* Ga2AsN (Cm): HSE06@PBE calculated direct band gap 1.204 eV
* MgZnO2, (110) thin film, thickness ≈ 8 Å, indexed as {100} in the underlying cubic cell, Sn substituted for the outermost Zn: DFT (PBEsol) conduction band minimum below the vacuum level 2.82 eV
* InGaAlSb3 (Imm2), (100) surface, 4.4 Å film: PET-OMAD-S (machine-learned potential) surface energy per unit area 0.45 J m⁻²
* Cd3HgZnSe5 (Cm): DFT (PBEsol) formation enthalpy -0.51 eV/atom
* Ta3Nb3P2N4 (P1): DFT (PBE) formation enthalpy -0.80 eV/atom
* NaFeAs (P4/nmm), (100) surface, 9.8 Å film: r2SCAN meta-GGA (remark: doubtful) average DOS within approximately ±0.2 eV of the Fermi level 0.786 states/eV per atom
* stishovite (SiO2) (P4_2/mnm), (001) surface, 5.4 Å slab: DFT (PBEsol) VBM depth below vacuum 7.98 eV [observed: SiO2 (amorphous): ionisation energy 9.4 eV]
* WTe2, sheet: DFT (PBE) lattice parameter a 3.557 Å, geometric thickness (center to center of the outermost atoms) 3.631 Å
* Ti2AgCu (P4mm), (110) surface, 6.7 Å film: DFT-LDA vacuum work function 4.50 eV
* LaY3O6 (P3m1): r2SCAN meta-GGA lattice parameter a 3.730 Å, length of lattice vector c 11.83 Å, volumetric mass density 5.841 g cm⁻³, mean NN distance 2.312 Å, closest atom–atom distance 2.218 Å
* HfO2 (P42/nmc), (100) surface, 3.6 Å film: rVV10 (remark: doubtful: it includes the strain energy of another functional's geometry) surface energy per unit area 1.24 J m⁻²
* cubic SrF2 (Fm-3m): r2SCAN meta-GGA cell volume per atom 16.2 Å³ per atom [observed: volume 16.26 Å³/atom (diffraction)]
* HfZr3S8 (P-3m1): HSE06@PBE calculated direct band gap 1.730 eV
* AuCuAl4 (I422), Al_Au^0, supercell of 24 atoms: DFT (PBEsol) average DOS within approximately ±0.4 eV of the Fermi level 0.302 states/eV per atom
* ZrMoN2 (P-6m2): DFT (PBEsol) lattice parameter a 2.937 Å, length of lattice vector c 5.821 Å, volumetric mass density 8.217 g cm⁻³, mean NN distance 2.190 Å, closest atom–atom distance 2.143 Å
* BaZnO2(10-10) surface (P3_121), 17.0 Å slab: DFT-LDA conduction band minimum below the vacuum level 2.57 eV